## K2PdTe2 in Immm
DFT-LDA results
volume: 30 Å³/atom

## ordered Sn0.5Ge0.5SSe in P1
MACE-MPA-0+D3(BJ) (machine-learned potential) results
volume: 22 Å³/atom

## Pd3PtTe6 in Cm
GGA-PBEsol results
volume: 23 Å³/atom

## ordered PuSe0.75S0.25 in Pm-3m
GGA-PBEsol results
volume: 23 Å³/atom

## Al2C2Ti3W in P3m1
MACE-MPA-0 (machine-learned potential) results
volume: 14 Å³/atom

## DyRu2Si2 in Fmmm
PET-OMat-S (machine-learned potential) results
volume: 17 Å³/atom
observed: DyRu2Si2 (I4/mmm): volume 16.04 Å³/atom (diffraction)

## IrO6Sr4 in R-3c
r2SCAN meta-GGA results
volume: 15 Å³/atom
observed: volume 14.79 Å³/atom (diffraction)

## LaZnPO in P4/nmm
MACE-MPA-0 (machine-learned potential) results
volume: 18 Å³/atom

## NbCoTe2 in P3m1
PET-OMat-S+D3(BJ) (machine-learned potential) results
volume: 23 Å³/atom
observed: NbCoTe2 (Cmce): volume 22.05 Å³/atom (diffraction)

## C5Mo2Ta4 in C2
GGA-PBEsol results
volume: 12 Å³/atom

## Nb2CuAl3 in R-3m
r2SCAN meta-GGA results
volume: 15 Å³/atom

## YSc2Ni3 in P4/mmm
GGA-PBEsol results
volume: 16 Å³/atom

## FeNi3V2Zn6 in I4mm
SevenNet-l3i5 (machine-learned potential) results
volume: 13 Å³/atom

## As2CuK2Rb3 in R-3m
GGA-PBEsol results
volume: 32 Å³/atom

## LaSn in P21/m
HSE06 hybrid DFT results
volume: 32 Å³/atom

## AsCu3S2Se2 in Fmm2
MACE-MPA-0 (machine-learned potential) results
volume: 20 Å³/atom

## Ag2PdY3 in P4/mmm
r2SCAN+SOC results
volume: 23 Å³/atom

## B2GaP2Sb in P3m1
PET-MAD-S 1.6 (machine-learned potential) results
volume: 16 Å³/atom

## N4OSc6 in C2/m
GGA-PBEsol results
volume: 12 Å³/atom

## Zr2V2Cu3AgGa8 in Fmm2
GGA-PBEsol results
volume: 15 Å³/atom

## ScMnPb in P4/nmm
GGA-PBEsol results
volume: 20 Å³/atom

## In3Al3GaP2As5 in Cm
HSE06 hybrid DFT results
volume: 24 Å³/atom

## Ru2CoAl2 in I4/mmm
DFT-LDA results
volume: 13 Å³/atom

## AuSbSn in Pbca
PET-OMAD-S (machine-learned potential) results
volume: 25 Å³/atom

## Al2SrZn2 in I4/mmm
PET-OMAD-S (machine-learned potential) results
volume: 20 Å³/atom

## CuGaOS in P21/c
HSE06 hybrid DFT results
volume: 17 Å³/atom

## RuTa2 in Fmmm
HSE06 hybrid DFT results
volume: 16 Å³/atom

## BaH6MgSr in P3m1
DFT-LDA results
volume: 12 Å³/atom

## CuPd2Pt3 in P-3m1
r2SCAN meta-GGA results
volume: 15 Å³/atom

## Cd2N3Ta in C2/m
PET-OMAD-S (machine-learned potential) results
volume: 12 Å³/atom

## Li2CuSn2 in I41/amd
GGA-PBEsol results
volume: 18 Å³/atom

## AlCCrZr in P-6m2
MACE-MPA-0 (machine-learned potential) results
volume: 14 Å³/atom